How well do first-principles methods describe C4H4BrCuO4PS (P21/c)?

### Volume
| source | value | notes |
|---|---|---|
| r2SCAN+rVV10 | 12.29 Å³/atom | calculated |
| experiment | 12.62 Å³/atom | 291 K, diffraction |